Calculated properties

Experimentally, unstrained GaTe (C2/m) has a highest zone-centre phonon of 284 cm⁻¹ (Raman scattering). When rock-salt GaTe (space group Fm-3m, cubic) (uniaxial ε_[111] = -3%, ε⊥ = 0) is calculated with PET-OMat-S (machine-learned potential) (remark: without LO-TO splitting), the highest Γ-point phonon frequency is 87 1/cm.
We ran GGA-PBEsol on LaFeGe (space group I41md) (remark: not the ground state; without LO-TO splitting) and found that its highest Γ-point phonon frequency is 256 1/cm.
We ran PET-OMAD-S (machine-learned potential) on SnGeP2 (space group I-42d, tetragonal) (remark: without LO-TO splitting) and found that its highest Γ-point phonon frequency is 345 1/cm.
We ran PET-MAD-S 1.6 (machine-learned potential) on AlHf5 (space group Cmmm, orthorhombic) (remark: without LO-TO splitting) and found that its highest Γ-point phonon frequency is 253 1/cm.
When GaNb4SiN2 (space group P-6m2, hexagonal) is calculated with PET-OMat-S (machine-learned potential) (remark: without LO-TO splitting), the highest Γ-point phonon frequency is 516 1/cm.
When SiSn (space group R-3m, rhombohedral) is calculated with r²SCAN (remark: without LO-TO splitting), the highest Γ-point phonon frequency is 452 1/cm.
We ran PET-MAD-S 1.6 (machine-learned potential) on Pb5Se4Te (space group R-3m, rhombohedral) (remark: without LO-TO splitting) and found that its highest Γ-point phonon frequency is 157 1/cm.
We ran GGA-PBEsol on MnTa3 (space group Cmmm, orthorhombic) (remark: without LO-TO splitting) and found that its highest Γ-point phonon frequency is 249 1/cm.
We ran rVV10 on MgAcGeBr (space group R-3m) (at 1.5 GPa) (remark: without LO-TO splitting) and found that its highest Γ-point phonon frequency is 265 1/cm.
When Zn3MgSe2Te2 (space group P3m1, trigonal) is calculated with PBEsol+U+D3(BJ)+SOC (remark: without LO-TO splitting), the highest Γ-point phonon frequency is 318 1/cm.
When Bi2Cd2RbCs (space group P4mm, tetragonal) (at the lattice parameters of CsRbMg2Bi2) is calculated with MACE-MPA-0 (machine-learned potential) (remark: without LO-TO splitting), the highest Γ-point phonon frequency is 104 1/cm.
We ran PET-MAD-S 1.6 (machine-learned potential) on Mg2Cd2SSe3 (space group Amm2, orthorhombic) (remark: without LO-TO splitting) and found that its highest Γ-point phonon frequency is 316 1/cm.